| Crystal | Space group | Case | Functional | Result | experiment |
|---|---|---|---|---|---|
| hexagonal Ag1 Ge1 La3 S7 | P6$_3$ | -1% biaxial strain parallel to (0001) | HSE06@PBE | calculated band gap 3.41 eV | unstrained Ag1 Ge1 La3 S7 (hexagonal, P63): band gap = 2.5 eV |
| AlB2-type BaGa$_2$ | P6/mmm | - | PET-OMat-S (machine-learned potential) | volume 29.5 Å³ per atom | - |
| face-centered cubic Ni | - | - | PBE | net magnetic moment 0.61 μB per atom | saturation moment per atom = 0.6 μB (bulk) |
| Ga3AlPAs3 | Amm2 | -1.6% uniaxial strain along [010] | LDA | hole mass (harmonic mean over directions) 0.148 m_e; energy relative to the unstrained cell 2.166 meV/atom; uniaxial stress, positive in tension -2.038 GPa | - |
| monoclinic Hg5 Mg1 S3 Se3 | Pm | - | PBEsol | formation energy -0.36 eV per atom | - |
| trigonal Pt2 S3 Se1 | P3m1 | fixed Sn$_2$S$_3$Se cell | r2SCAN+rVV10 | mean electron effective mass 0.57 electron masses | - |
| rock-salt SnAs | - | - | LDA | elastic constant C44 29.17 GPa | - |
| PbSi5 | P2/m | - | PBE | mean distance from the Pb site to its 4 nearest neighbours 2.690 Å | - |
| monoclinic Al1 O3 Sc1 | C2/m | +3% biaxial strain parallel to (001) | PBEsol | calculated smallest direct gap 4.173 eV | - |
| tetragonal Pd1 Pt1 V6 | P4/mmm | - | r2SCAN | formation energy -0.19 eV per atom | - |
| InGa3N4 | Pm | -1% uniaxial strain along [010] | PBE | mean electron effective mass 0.10 electron masses | - |
| SnGeSi3 | R3m | - | SCAN | calculated band gap 0.00 eV | - |
| RhGe | Pnma | - | PBEsol | volume 14.8 Å³ per atom | volume = 15.01 Å³/atom (diffraction) |
| trigonal Br2 Ge3 I4 | P$\bar{3}$m1 | +2% biaxial strain parallel to (0001) | GW (G0W0@PBEsol) | calculated smallest direct gap 2.188 eV | - |
| bismuthinite (Bi$_2$S$_3$) | - | +2.4% biaxial strain parallel to (001) | PET-OMat-S+D3(BJ) (machine-learned potential) | energy relative to the unstrained cell 6.922 meV/atom; mean in-plane stress, positive in tension 1.723 GPa | - |
| tetragonal Na3 O4 P1 | I$\bar{4}$2m | - | PBE | density 2.420 g/cm³; mean distance to the nearest neighbour 1.850 Å; lattice constant a 4.966 Å; lattice constant c 9.124 Å; mean distance from the P site to its 4 nearest neighbours 1.566 Å | - |
| wurtzite CdSe | P63mc | -1.5% uniaxial strain along [0001] | PBEsol | lowest optical phonon at the zone centre (negative if imaginary) 32.12 cm⁻¹ | - |
| orthorhombic Ge1 O4 Si1 | Cmmm | +1.5% axial strain in the [001] direction | PBE | energy relative to the unstrained cell 2.728 meV/atom; uniaxial stress, positive in tension 6.702 GPa | - |
| fcc Cu | - | - | LDA | volume 10.9 Å³ per atom | volume = 11.81 Å³/atom (diffraction) |
| rhombohedral Co3 F3 O4 P1 | R3 | - | vdW-DF-cx | largest spin moment on one atom 2.632 μB | - |
| tetragonal In1 N4 Sc2 Y1 | I$\bar{4}$m2 | -2% axial strain in the [001] direction | MACE-MPA-0 (machine-learned potential) | energy relative to the unstrained cell 4.295 meV/atom; uniaxial stress, positive in tension -5.582 GPa | - |
| Zn2Pd3 | Fmmm | - | r2SCAN | calculated band gap 0.00 eV | - |
| orthorhombic Mo1 Ta1 | Cmmm | +2.25% biaxial strain parallel to (100) | PBE | density of states within about 0.2 eV of the Fermi level 0.759 states/eV per atom; mean Fermi velocity 6.271 10⁵ m/s; energy relative to the unstrained cell 19.48 meV/atom; mean in-plane stress, positive in tension 7.768 GPa | - |
| hexagonal B1 P1 | P6$_3$/mmc | - | PBE | density of states within about 0.2 eV of the Fermi level 0.263 states/eV per atom; mean Fermi velocity 10.44 10⁵ m/s | - |
| tetragonal Br1 Hg1 I1 | P$\bar{4}$m2 | - | PBE+D3(BJ) | lattice constant a 4.334 Å; lattice constant c 11.69 Å; density 6.159 g/cm³; mean distance to the nearest neighbour 2.754 Å | - |
| rhombohedral Mg3 O5 Zn2 | R$\bar{3}$m | pressure: 2 GPa | PBE | mean electron effective mass 0.31 electron masses | - |
| Co1 Ni1 O4 | - | freestanding sheet, uniaxial strain ε$_{xx}$ = +2%, x ∥ shortest lattice vector | PBEsol | density of states within about 0.2 eV of the Fermi level 0.438 states/eV per atom; spin polarisation near the Fermi level -91.27 %; largest spin moment on one atom 0.728 μB; energy relative to the unstrained cell 3.937 meV/atom; uniaxial stress, positive in tension 2.766 N/m | - |
| Co | Fm-3m | - | PBE+rVV10L | elastic Debye temperature 512.9 K | Debye temperature = 410 K (cubic) |
| cubic Nb1 Ni4 Sn1 | F$\bar{4}$3m | - | rev-vdW-DF2 | net magnetic moment 0.14 μB per atom | - |
| cubic O6 Sn1 Sr2 Ti1 | Fm$\bar{3}$m | -0.5% biaxial strain parallel to (110) | PET-MAD-S 1.6+D3(BJ) (machine-learned potential) | volume 12.5 Å³ per atom | - |
| PrFeS3 | Pm-3m | - | PET-OMat-S (machine-learned potential) | bulk modulus 85 GPa | - |
| Re2S3Se | P3m1 | - | PBE+D3(BJ) | elastic constant C33 73.41 GPa; elastic constant C44 23.10 GPa; Poisson's ratio (Hill average) 0.248 | - |